First-principles data

1. Ge2N2O (Cmc21, orthorhombic), (001) biaxial strain, ε = -1.6%: PBEsol volume 13.4 Å³ per atom; vs experiment: unstrained Ge2N2O (Cmc21): volume 13.68 Å³/atom (diffraction)
2. ordered Sc0.75Al0.25N (I4/mmm, tetragonal), (001) biaxial strain, ε = -0.5%: PBE calculated band gap 0.36 eV
3. RuCo2NiSi8 (Cmmm, orthorhombic), (001) biaxial strain, ε = -1%: GFN1-xTB (tight binding) (remark: doubtful: it relaxed to a cell whose proportions differ from the given one's by over 8%) energy relative to the unstrained cell 1.362 meV/atom, mean in-plane stress, positive in tension -1.528 GPa
4. Li2PdIn (F-43m), on the lattice of Li2PdAl: vdW-DF2 density of states at the Fermi level 0.361 states/eV per atom, mean Fermi velocity 9.001 10⁵ m/s
5. NbP (I41md), +1.5% uniaxial strain along [001]: PET-MAD-S 1.6 (machine-learned potential) (remark: without LO-TO splitting) highest zone-center phonon 357 cm⁻¹; vs experiment: unstrained NbP (I41md): highest zone-centre phonon 391 cm⁻¹ (single crystal, Raman at room temperature)
6. GeSiCSn (Cm), +1.5% biaxial strain in the (100) plane: r2SCAN density of states within about 0.2 eV of the Fermi level 0.276 states/eV per atom
7. Zr5Al2C3 (R-3m, rhombohedral), (0001) biaxial strain, ε = +1%: r2SCAN density of states within about 0.2 eV of the Fermi level 0.247 states/eV per atom
8. WP2 (C2/m, monoclinic), under 1.5 GPa: PET-OMat-S (machine-learned potential) volume 14.8 Å³ per atom; vs experiment: WP2 (C2/m) at ambient pressure: volume 14.60 Å³/atom (diffraction)
9. BiSb (P63mc): MS2 formation energy 0.19 eV per atom
10. MgCo3O4 (Pm, monoclinic): PBEsol formation energy -1.14 eV per atom
11. Al2NP (Ima2): PET-OMat-S (machine-learned potential) volume 15.2 Å³ per atom
12. cubic PbTiO3, fixed BaTiO3 cell: PBEsol mean distance to the nearest neighbour 2.151 Å, mean distance from the Pb site to its 12 nearest neighbours 2.809 Å
13. MgSiNSb (P3m1): revPBE (remark: doubtful: the gap is so narrow that the bands may be inverted) hole mass (harmonic mean over directions) 0.206 m_e
14. γ-TiAl, [100] axis strained uniaxially by +2%: MACE-MPA-0 (machine-learned potential) volume 16.3 Å³ per atom
15. ZnGeO2 (P4/nmm, tetragonal): LDA calculated smallest direct gap 1.933 eV
16. AgCuAl2 (P2/m): rev-vdW-DF2 density of states at the Fermi level 0.317 states/eV per atom, mean Fermi velocity 9.170 10⁵ m/s